With r²SCAN+D3(BJ), we obtain for potassium lanthanum fluoride (KLaF4) [P-6m2] a calculated band gap of 5.43 eV. In experiments on GaP (F-43m) at ambient pressure, the volume is 20.24 Å³/atom (diffraction). Calculations on gallium phosphide (GaP) (4 GPa) with PBE+D3(BJ) yield a mean atomic volume of 19.5 A^3/atom. With PET-MAD-S 1.6 (machine-learned potential), we obtain for ordered InP0.2As0.6Sb0.2 [Cm] a G_Hill of 24.85 GPa, a Young's modulus (Voigt–Reuss–Hill average) of 64.72 GPa, a Poisson's ratio (Hill) of 0.302, an empirically estimated Vickers hardness of 3.753 GPa, a v_L (polycrystal) of 4.012 km s⁻¹ and a polycrystalline shear wave velocity of 2.136 km s⁻¹. With r²SCAN+D3(BJ), we obtain for Ga3AlSb4 [R3m] (+2% uniaxial strain along [0001]) a ΔE vs. the undeformed cell of 3.501 meV atom⁻¹ and a longitudinal stress in uniaxial tension (+) or compression (−) of 2.067 GPa. With MACE-MPA-0 (machine-learned potential), we obtain for Nb2WCN2 [P3m1] a G_Hill of 129.6 GPa, a Young's modulus (Voigt–Reuss–Hill average) of 346.2 GPa, an elastic constant C11 of 548.7 GPa, an elastic constant C12 of 251.8 GPa, an elastic constant C13 of 230.2 GPa and an elastic constant C33 of 656.7 GPa. With r²SCAN, we obtain for ordered Sn0.5Ge0.5O2 [P321] (1 GPa) a volumetric change of -2.817 %. When unstrained SiC (cubic, F-43m) is measured, the smallest direct gap is 6.0 eV (300 K). With GGA-PBEsol, we obtain for 14H-SiC [P3m1] ((0001) in-plane biaxial strain of +0.8%) a calculated minimum vertical band gap of 2.800 eV. Calculations on Al3BN4 [P-43m] ((001) in-plane biaxial strain of +3.6%) with GGA-PBEsol yield a directionally averaged hole effective mass (harmonic mean) of 0.762 m0, a ΔE vs. the undeformed cell of 23.65 meV atom⁻¹ and a half-trace of the in-plane stress tensor (compression negative) of 10.95 GPa. Calculations on CoNiGeSi [Pm] with GGA-PBE yield a near-Fermi-level density of states (DOS, window half-width ≈ 0.2 eV) of 0.397 states/eV per atom. In the lab, Na4Mn2O5 (Fddd) shows a = 5.721, b = 9.425, c = 19.67 Å (diffraction, on the paper's own axes). With PBE+U, we obtain for sodium manganese oxide (Na4Mn2O5) [Fddd] a lattice constant a of 5.825 angstrom, a unit cell dimension b of 9.568 angstrom and a c-axis lattice parameter of 19.89 angstrom. With GGA-PBEsol, we obtain for scandium titanium nitride (ScTiN2) [P4/mmm] (15 GPa) a minimum optical phonon frequency ω_min at the Γ point (imaginary modes negative) of 299.8 cm^-1. Calculations on potassium magnesium antimonide (KMgSb) [P4/nmm] with GW (G0W0 from PBE) yield a calculated band gap of 1.97 eV.